Computed values

1. Heusler GaIr$_{2}$Mn: HSE06 hybrid DFT calculated band gap 0.00 eV
2. rhombohedral Ge$_{3}$Si$_{3}$N$_{8}$ (space group R3, no. 146), +0.75% biaxial strain in the (0001) plane: evGW0@r2SCAN calculated band gap 4.93 eV
3. rhombohedral SiGe (space group R3m, no. 160): rSCAN calculated band gap 0.70 eV [experiment: Si0.5Ge0.5 (alloy, amorphous): optical gap = 1.43 eV (film, hydrogenated a-Si,Ge:H, about 50 at.% Ge, magnetron sputtered, Tauc plot)]
4. B20 CoSi, -1.5% biaxial strain in the (110) plane: r2SCAN meta-GGA calculated band gap 0.00 eV
5. monoclinic C$_{4}$H$_{4}$As$_{8}$ (space group P2$_{1}$/c, no. 14), at 8 GPa: mTASK calculated band gap 0.00 eV
6. rhombohedral cesium rubidium gadolinium selenide CsRb$_{3}$Gd$_{4}$Se$_{8}$ (space group R-3m, no. 166): HSE06 hybrid DFT calculated band gap 2.49 eV
7. SnPt4S3Se7 (space group P3m1), -0.75% biaxial strain in the (0001) plane: HSE06+D3 calculated band gap 0.75 eV
8. tetragonal SnNiRhLaSb (space group P4/nmm, no. 129): PBEsol+SOC calculated band gap 0.00 eV
9. rhombohedral tantalum zinc carbide Ta$_{2}$Zn$_{2}$C (space group R-3m, no. 166), on the lattice of Ta2Au2C: r2SCAN meta-GGA calculated band gap 0.00 eV
10. B2 GaCo (space group Pm-3m, no. 221), +0.75% biaxial strain in the (111) plane: OFR2 calculated band gap 0.00 eV
11. rhombohedral Zn$_{3}$Cd$_{2}$Se$_{3}$Te$_{2}$ (space group R3m, no. 160), at 2 GPa: LAK calculated band gap 0.69 eV
12. Pt2Zr2O (space group P4/mmm): SCAN calculated band gap 0.00 eV
13. InAgCs$_{2}$Cl$_{6}$ double perovskite: MS-B86bl calculated band gap 1.47 eV
14. rhombohedral tungsten cobalt iridium silicide W$_{2}$CoIrSi$_{2}$ (space group R-3m, no. 166), on the lattice of W2CoNiSi2: r2SCAN meta-GGA calculated band gap 0.00 eV
15. orthorhombic intermetallic PtAu$_{2}$Ni$_{4}$ (space group Cmmm, no. 65): DFT (PBEsol) calculated band gap 0.00 eV
16. hexagonal intermetallic HfPdNiAl (space group P-6m2, no. 187): HSE06 hybrid DFT calculated band gap 0.00 eV
17. As4GeS8 (space group F-43m), at 1.5 GPa: rSCAN calculated band gap 1.04 eV
18. hexagonal rubidium potassium sodium arsenide RbKNaAs (space group P6$_{3}$mc, no. 186), on the lattice of RbKNaSb: LC-ωPBE calculated band gap 4.25 eV
19. Cd3N2 (space group C2/m): HSE06 hybrid DFT calculated band gap 0.00 eV
20. monoclinic Cs$_{4}$Se$_{2}$TeS$_{3}$ (space group Cc, no. 9), P1 order with 62% unlike pairs: LC-ωPBE (remark: doubtful: a label or description may not fit the structure that was computed) calculated band gap 6.86 eV
21. ordered Sn₀.₅Ge₀.₅Se₀.₁₂₅S₀.₁₂₅Te₀.₇₅ (space group Pm), +2% equibiaxial strain in (001), other strain components zero: r2SCAN meta-GGA calculated band gap 0.64 eV
22. rhombohedral intermetallic PdCoSn$_{6}$ (space group R-3, no. 148): r2SCAN+rVV10 calculated band gap 0.00 eV
23. monoclinic C$_{7}$Cl$_{5}$N (space group Pc, no. 7): HSEsol calculated band gap 3.99 eV
24. trigonal mercury oxide HgO (space group P3$_{2}$21, no. 154): PBEsol+D3 calculated band gap 1.47 eV [experiment: HgO (montroydite, Pnma): band gap = 1.9 eV]
25. rhombohedral Y$_{2}$TeS (space group R3m, no. 160): HSE06 hybrid DFT calculated band gap 0.00 eV
26. wolframite NbInO$_{4}$: r2SCAN+rVV10 calculated band gap 3.79 eV
27. tetragonal La$_{2}$SmO$_{4}$Cl (space group P4/mmm, no. 123): HSE06 hybrid DFT calculated band gap 0.00 eV
28. tetragonal Ga$_{4}$P$_{3}$As (space group I-42m, no. 121), on the lattice of Ga4P3Sb: HSE06 hybrid DFT calculated band gap 1.92 eV [experiment: GaP0.75As0.25 (alloy, F-43m): band gap = 2.12 eV (300 K, indirect, single-crystal epitaxial film, optical measurement)]
29. MoP (space group P-6m2), +2% biaxial strain in the (11-20) plane, other dimensions held: MS1 calculated band gap 0.00 eV [experiment: unstrained MoP (P-6m2): band gap = 0 eV (a metal, no gap)]
30. Hf3CdC2 (space group P63/mmc): r2SCAN meta-GGA calculated band gap 0.00 eV
31. hexagonal intermetallic Fe$_{3}$Sn (space group P6$_{3}$/mmc, no. 194), +1% uniaxial strain along [1-100]: PBEsol+SOC calculated band gap 0.00 eV
32. triclinic C$_{10}$H$_{2}$F$_{4}$O$_{2}$S (space group P-1, no. 2), at 1 GPa: PBEsol+D3(BJ) calculated band gap 2.78 eV